crystal & symmetry & system & theory & remark & result & measured \\
\hline
SnS2 & - & sheet & DFT (LDA) & - & unit-cell edge length a 3.610 Å; mean distance to the closest neighbouring atom 2.549 Å; thickness excluding van der Waals radii 2.934 Å; smallest first-neighbour distance of tin 2.549 Å; longest Sn–X distance (X = first-shell neighbor) 2.549 Å & - \\
MgZn2O3 & #164 & - & PBE+D4 & without LO-TO splitting & highest phonon wavenumber at q = 0 (without LO–TO splitting) 555 1/cm & - \\
In8N5P3 & #156 & - & DFT-PBE & - & calculated density 5.744 g cm⁻³; mean distance to the closest neighbouring atom 2.287 Å; unit-cell edge length a 3.803 Å; c-axis lattice parameter 24.97 Å; mean radius of the first coordination shell around the indium site 2.319 Å & - \\
Sr2AsF & P4/mmm & -3% biaxial strain in the (001) plane & DFT (r2SCAN) & - & calculated minimum direct energy gap 0.499 eV & - \\
HfNbTi2O8 & #89 & - & revTPSS & doubtful: it includes the strain energy of another functional's geometry & heat of formation -2.90 eV atom⁻¹ & - \\
HfSSe & #10 & - & PBE+D3(BJ) & - & unit-cell edge length a 5.956 Å; unit cell dimension b 3.657 Å; c-axis lattice parameter 6.320 Å; calculated density 6.985 g cm⁻³; mean distance to the closest neighbouring atom 2.580 Å; lattice parameter β (conventional cell) 91.20 deg & - \\
ordered Hf0.5Ti0.5N & #187 & - & PET-OMAD-S (machine-learned potential) & without LO-TO splitting & highest phonon wavenumber at q = 0 (without LO–TO splitting) 680 1/cm & - \\
FeCoNi2 & #65 & - & PET-OMat-S (machine-learned potential) & - & heat of formation -0.04 eV atom⁻¹ & - \\
ordered Ge0.5Si0.5O2 & #5 & +1.6% equibiaxial strain in (001) & DFT-PBE & - & volume per atom 16.4 Å³/atom & - \\
gallium(II) sulfide (GaS) & - & nanosheet & DFT (LDA) & - & calculated electronic band gap 2.59 eV & - \\
Sr2CrGeO6 & #225 & - & DFT (r2SCAN) & - & heat of formation -2.57 eV atom⁻¹ & - \\
white tin (tin) & - & at p = 3 GPa & DFT-PBEsol & - & unit-cell edge length a 5.724 Å; c-axis lattice parameter 3.118 Å; calculated density 7.719 g cm⁻³; mean distance to the closest neighbouring atom 2.966 Å; smallest first-neighbour distance of tin 2.966 Å; longest Sn–X distance (X = first-shell neighbor) 3.118 Å & Sn (body-centred tetragonal, I41/amd) at ambient pressure: density = 7.28 g/cm³; Sn (tetragonal, I41/amd) at ambient pressure: a = 5.832, c = 3.182 Å (powder, 298 K, X-ray diffraction) \\
TaSi3C4 & #8 & - & r2SCAN+SOC & doubtful: it includes the strain energy of another functional's geometry & heat of formation 0.44 eV atom⁻¹ & - \\
CuGaI4 & #10 & at p = 4.5 GPa & PBE+D3(BJ) & - & calculated electronic band gap 0.00 eV & - \\
ordered Si0.5Ge0.5 & #8 & biaxially strained by +1.6% in the (010) plane, cell otherwise fixed & MACE-MPA-0 (machine-learned potential) & without LO-TO splitting & highest phonon wavenumber at q = 0 (without LO–TO splitting) 382 1/cm & Si0.5Ge0.5 (diamond-type random alloy, Fd-3m): highest zone-centre phonon = 490 cm⁻¹ (film, 300 K, Raman scattering) \\
barium metasilicate (BaSiO3) & #38 & - & MACE-MPA-0 (machine-learned potential) & without LO-TO splitting & highest phonon wavenumber at q = 0 (without LO–TO splitting) 934 1/cm & - \\
NbAl2 & #139 & - & DFT-PBE & - & DOS within ~0.2 eV of EF 0.767 states/eV per atom; ⟨vF⟩ 4.189 10⁵ m/s & - \\
ordered In0.8Al0.2P & #160 & uniaxial strain ∥ [0001]: +2% & PET-OMat-S+D3(BJ) (machine-learned potential) & - & volume per atom 24.7 Å³/atom & - \\
ordered In0.5Al0.5As0.5Sb0.5 & #25 & biaxially strained by +1% in the (001) plane, cell otherwise fixed & hybrid DFT (HSE06) & - & calculated minimum direct energy gap 0.507 eV & - \\
lanthanum stannate (La2Sn2O7) & #227 & - & DFT-PBEsol & - & direction-averaged hole mass mh (harmonic mean) 1.066 m₀ & - \\
PbCuO2 & #123 & - & DFT-PBE & - & elastic constant C13 62.04 GPa; elastic constant C33 131.3 GPa; elastic constant C44 36.37 GPa; Hill-averaged Poisson ratio 0.308; longitudinal sound speed in the polycrystalline material 4.421 km s⁻¹; aggregate shear-wave velocity VS 2.329 km s⁻¹ & - \\
LiBiMoO6 & #74 & - & vdW-DF-C09 & - & direction-averaged hole mass mh (harmonic mean) 4.180 m₀ & - \\
wurtzite InP & P63mc & -1% biaxial strain in the (0001) plane & PET-OMAD-S+D3(BJ) (machine-learned potential) & - & ΔE vs. the undeformed cell 2.156 meV per atom; half-trace of the in-plane stress tensor (compression negative) -1.436 GPa & - \\
ScInGa2O6 & P-3m1 & +4.5% shear strain between [0001] and [1-100] & DFT-PBE & - & direction-averaged hole mass mh (harmonic mean) 1.838 m₀; ΔE vs. the undeformed cell 6.959 meV per atom; tangential stress 4.230 GPa & - \\